Computed values

CuCsC$_2$ [P4/mmm] was studied in PBEsol (remark: without LO-TO splitting), where its highest optical phonon frequency at Γ equals 1955 1/cm. As measured, CuCsC2 (P42/mmc) has a highest zone-centre phonon of 1945 cm⁻¹ (powder, Raman).
C$_{12}$H$_{11}$Cl$_3$CoN$_6$ [P$\bar{1}$] (at 1 GPa) was studied in CHGNet 0.3.0+D3(BJ) (machine-learned potential) (remark: without LO-TO splitting), where its highest optical phonon frequency at Γ equals 3193 1/cm.
Within PBEsol, RuTaLiSi [F$\bar{4}$3m] (remark: without LO-TO splitting) is found to have a highest optical phonon frequency at Γ of 473 1/cm.
Within SevenNet-0 (machine-learned potential), ZrTi$_2$BaO$_6$ [P4/mmm] (remark: without LO-TO splitting) is found to have a highest optical phonon frequency at Γ of 766 1/cm.